DFT results

Calculations on cubic LuPd3 (Pm-3m) with DFT-PBEsol yield an elastic constant C44 of 89.42 GPa, a Poisson's ratio (Hill average) of 0.313, a longitudinal speed of sound in a polycrystal of 4.426 km/s, a transverse speed of sound in a polycrystal of 2.310 km/s and an elastic Debye temperature of 303.9 K.

With DFT-PBEsol, we obtain for monoclinic Ga5P3As2 (C2) (-2% biaxial strain in the (010) plane) a hole mass (harmonic mean over directions) of 0.169 m_e, an energy relative to the unstrained cell of 7.448 meV/atom and a mean in-plane stress, positive in tension of -2.795 GPa.

With revTPSS, we obtain for tetragonal ScPt5As (P4/mmm) a density of states within about 0.2 eV of the Fermi level of 0.235 states/eV per atom.

With DFT-PBEsol, we obtain for monoclinic CaCu2SiTe3S (Pc) a median energy of the optical transitions of 3.700 eV.

With DFT-PBEsol, we obtain for tetragonal Ge7Si (P-4m2) (+2% uniaxial strain along [100], other dimensions held) an energy relative to the unstrained cell of 3.781 meV/atom and a uniaxial stress, positive in tension of 2.546 GPa.

With DFT-r2SCAN, we obtain for orthorhombic CoPt (Pmma) (at 20 GPa) a net magnetic moment of 1.25 μB per atom. When CoPt (tetragonal, P4/mmm) at ambient pressure is measured, the saturation moment per atom is 1.18 μB.

Calculations on orthorhombic NiS (Cmc2_1) with DFT-PBEsol yield a density of states within about 0.4 eV of the Fermi level of 0.988 states/eV per atom.

Calculations on hcp Cu (+4.5% biaxial strain in the (0001) plane) with DFT (LDA) yield a lowest optical phonon at the zone centre (negative if imaginary) of 131.9 cm⁻¹.

With DFT (LDA), we obtain for orthorhombic LiGa3 (Cmmm) (on the lattice of ZnGa3) a density of states within about 0.2 eV of the Fermi level of 0.335 states/eV per atom and a mean Fermi velocity of 11.64 10⁵ m/s.

With DFT-PBEsol, we obtain for rhodochrosite (MnCO3) (+2% uniaxial strain along [0001], other dimensions held) a mean electron effective mass of 1.52 electron masses.

With DFT-HSE06, we obtain for cubic Sr6In2O (Fm-3m) (+1% uniaxial strain along [111], other dimensions held) a density of states within about 0.2 eV of the Fermi level of 1.010 states/eV per atom, an energy relative to the unstrained cell of 0.587 meV/atom and a uniaxial stress, positive in tension of 0.565 GPa.

With DFT-r2SCAN, we obtain for orthorhombic Cr2NiSn3 (Cmmm) a volume of 19.5 Å³ per atom.

Calculations on orthorhombic Pt7Ni5 (Pmm2) (-2% biaxial strain in the (010) plane) with HSE12 yield a net magnetic moment of 0.63 μB per atom.

With DFT-r2SCAN, we obtain for Pb9Sb8S21 (C2/c) a volume of 26.9 Å³ per atom. In experiments on it, the volume is 25.10 Å³/atom (diffraction).

Calculations on rhombohedral Al7P2As3Bi2 (R3m) (+0.8% biaxial strain in the (0001) plane) with DFT-HSE06 yield a calculated band gap of 0.40 eV.

With DFT (LDA), we obtain for cubic CaTiO3 (Pm-3m) a formation energy of -3.60 eV per atom. Measurements on CaTiO3 (Pnma) find a formation enthalpy of -1661 kJ/mol (298 K, Kubaschewski's thermochemical tables).

Calculations on TiCo4Pt (F-43m) with MACE-MPA-0 (machine-learned potential) yield a bulk modulus of 205 GPa.

With r2SCAN+D3(BJ), we obtain for monoclinic HfPtSSe3 (Pm) a volume of 22.4 Å³ per atom.

With DFT-PBEsol, we obtain for trigonal Cr4TiSe8 (P-3m1) a lattice constant a of 7.061 Å, a lattice constant c of 5.681 Å, a density of 6.009 g/cm³ and a mean distance to the nearest neighbour of 2.487 Å.

Calculations on trigonal RbLiGeF6 (P312) (+3% biaxial strain in the (11-20) plane) with DFT-HSE06 yield a strain normal to the (11-20) plane of -2.106 %.

Calculations on monoclinic As2SSe2 (C2/m) with rev-vdW-DF2 yield a hole mass (harmonic mean over directions) of 0.405 m_e, a shear modulus (Hill average) of 23.41 GPa, a Young's modulus (Hill average) of 55.93 GPa, a median energy of the optical transitions of 2.423 eV and a Poisson's ratio (Hill average) of 0.195.

With DFT-r2SCAN, we obtain for tetragonal CaPd5AlGa (I4mm) a calculated band gap of 0.00 eV.

With DFT-PBEsol, we obtain for Rb2TiClBr5 (I4mm) a bulk modulus of 13 GPa.

Calculations on monoclinic NbPt2Se3Te3 (Cm) with r2SCAN+rVV10 yield a density of states within about 0.2 eV of the Fermi level of 0.557 states/eV per atom.